formula  space group  system  functional  result  lab value
FeTaO4  No. 22  -  rev-vdW-DF2  magnetic moment 0.00 μB/atom  -
RbLi2AsBr6  No. 148  in the unit cell of RbLi2SbBr6  HSE06  calculated smallest direct gap 3.948 eV  -
TiNbSnC  No. 164  -  r²SCAN  volume 15.4 Å³/atom  -
TiAu5  No. 65  at p = 20 GPa  BLYP  density of states within about 0.2 eV of the Fermi level 0.695 states/eV per atom; spin polarisation near the Fermi level 24.80 %; largest spin moment on one atom 0.507 μB  -
Nb3Ir5  No. 38  -  MACE-MPA-0 (machine-learned potential)  lowest optical phonon at the zone centre (negative if imaginary) 87.53 cm⁻¹  -
SrTa2O6  No. 12  -  PET-OMat-S (machine-learned potential)  volume 15.2 Å³/atom  SrTa2O6 (Pnma): volume 13.12 Å³/atom (diffraction)
zincblende InN  -  +1% uniaxial deformation along [110]  GFN1-xTB (tight binding)  volume 17.5 Å³/atom  unstrained InN (P63mc): volume 15.39 Å³/atom (diffraction)
TaNbPt2Pd8  No. 12  -  HSE06  formation energy -0.54 eV/atom  -
Mg2SnSiN4  I-42m  -4.5% uniaxial strain along [100], other dimensions held  r²SCAN  lowest optical phonon at the zone centre (negative if imaginary) 202.8 cm⁻¹; mean electronic relative permittivity 4.812; long-wavelength refractive index (mean over directions) 2.194  -
SrAuZnSi2  No. 119  -  PBEsol  formation energy -0.49 eV/atom  -
Cu2CdSnS2Se2  C2  -0.75% biaxial strain in the (001) plane  PBEsol  lowest optical phonon at the zone centre (negative if imaginary) 50.49 cm⁻¹  -
CuSnAsSe  R3m  -  SevenNet-l3i5 (machine-learned potential)  formation energy -0.18 eV/atom  -
Al2TeSe4  No. 87  -3% uniaxial deformation along [110]  GW (G₀W₀@HSE06)  calculated smallest direct gap 3.092 eV  -
VGe2W3  No. 123  -  r²SCAN  calculated band gap 0.00 eV  -
Ti3MoAl2  No. 123  -  mBEEF  volume 15.9 Å³/atom  -
Rb2TiCl4Br2  I4/mmm  +2.4% biaxial strain in the (001) plane, other dimensions held  HSE06  calculated band gap 3.12 eV  -
Ru4NiPt3P4  No. 215  -  r²SCAN  density 11.55 g/cm³; mean distance to the nearest neighbour 2.373 Å; lattice constant a 5.524 Å; mean distance from the Pt site to its 4 nearest neighbours 2.412 Å  -
Hf3Pt2Au  No. 123  -  r²SCAN  formation energy -0.83 eV/atom  -
Pb2Ge2STe3  No. 160  +3.6% biaxial (0001) strain at constant perpendicular cell length  HSE06  mean distance to the nearest neighbour 2.944 Å; shortest distance from S to its first shell of neighbours 2.858 Å; longest distance from S to its first shell of neighbours 3.185 Å  -
CaMgPH  No. 129  -  LDA+SOC  electron effective mass 0.39 m_e  -
HfPd  Cmcm  -  PBEsol  electron-phonon coupling constant λ 0.528; electrons' mean free path at 300 K 4.465 nm  -
WMoRuPt  No. 47  -  PBEsol  volume 14.7 Å³/atom  -
Cs2SrMnI4Br2  I4/mmm  -  LDA  electron effective mass 2.42 m_e  -
AlB2P2As  No. 44  at p = 5 GPa  PBE0  calculated band gap 1.58 eV  -